According to rMGGAC, CdZn7S6Se2 in P3m1 has a calculated band gap of 2.43 eV. At the r2SCAN level, LaAgCuAl3 in P-6m2 (at the lattice parameters of LaAgCuZn3) shows a resistivity at 300 K of 14.9 μΩ cm. According to r2SCAN, LaAlGe in P6/mmm has a volume of 24.6 Å³ per atom. Experimentally, LaAlGe (I41md) has a volume of 23.23 Å³/atom (diffraction). According to r2SCAN, Zr3TaC2N2 in R-3m (+1.5% biaxial strain in the (0001) plane) has a volume of 12.3 Å³ per atom. According to r2SCAN+D4, Fr6O2IBr in P-6m2 has a calculated smallest direct gap of 1.730 eV. According to HSE06, Al4Sb3N in Cm has a calculated band gap of 0.00 eV. According to r2SCAN, Ca2SbPtN2 in Pmmm has a density of 6.445 g/cm³, a mean distance to the nearest neighbour of 2.185 Å, a lattice constant a of 3.732 Å, a lattice constant b of 4.326 Å, a lattice constant c of 6.784 Å and a mean distance from the Sb site to its 2 nearest neighbours of 2.163 Å. At the revTPSS level, NaAlO2 in I-42d shows a volume of 12.3 Å³ per atom. According to r2SCAN+SOC, Sb2PS2 in C2/m (remark: doubtful: it includes the strain energy of another functional's geometry) has a formation energy of -0.18 eV per atom. According to PBEsol, GaAl3PAs3 in Amm2 (under biaxial strain of +3% in the (001) plane) has a volume of 22.8 Å³ per atom. According to PBEsol+D3(BJ)-ATM, L10 VPt (uniaxially strained by -1% along [001]) has a volume of 13.4 Å³ per atom. When unstrained VPt (P4/mmm) is measured, the volume is 14.08 Å³/atom (diffraction). At the WC level, NbRu2Cu in P4/mmm shows a calculated band gap of 0.00 eV. At the LDA level, TaWRu4Rh2 in P4/mmm shows a density of states within about 0.2 eV of the Fermi level of 0.827 states/eV per atom. At the PBEsol level, Hf2InC in R3m shows a density of states within about 0.2 eV of the Fermi level of 0.238 states/eV per atom, a mean Fermi velocity of 6.196 10⁵ m/s, a Drude plasma energy (mean over directions) of 3.894 eV, a Drude plasma energy (in the basal plane) of 4.652 eV, a Drude plasma energy (along c) of 1.480 eV and a resistivity times mean free path, ρλ (mean over directions) of 22.24 10⁻¹⁶ Ω m². According to HSE06, Au4Zn3 in I4/mmm has a formation energy of -0.19 eV per atom. At the HSE06 level, Zr2N2Te in P6_3/mmc shows a volume of 16.5 Å³ per atom.